First-principles data

At the optPBE-vdW level, MgIrCuZn (Pmmm) shows a V/N of 14 Å³/atom.
At the MACE-MPA-0 (machine-learned potential) level, Nb4Mn4Ni4Zn3Ga (No. 215) shows a V/N of 14 Å³/atom.
At the DFT (r2SCAN) level, Lu4CO3 (Cmmm) shows a V/N of 13 Å³/atom.
In experiments on unstrained ZrB2 (P6/mmm), the volume is 10.18 Å³/atom (diffraction). According to hybrid DFT (HSE06), AlB2-type ZrB2 (P6/mmm) (-2% uniaxial strain along [1-100]) has a V/N of 10 Å³/atom.
According to optB88-vdW, AgCu2VSe4 (No. 111) has a V/N of 25 Å³/atom.
According to DFT (PBEsol), Cd7Se5Te2 (No. 160) has a V/N of 30 Å³/atom.
At the DFT (r2SCAN) level, TiWN (No. 129) shows a V/N of 12 Å³/atom.
As measured, BiTaO4 (Pnna) has a volume of 13.72 Å³/atom (diffraction). At the DFT (PBEsol) level, BiTaO4 (bismuth orthotantalate) (No. 141) shows a V/N of 16 Å³/atom.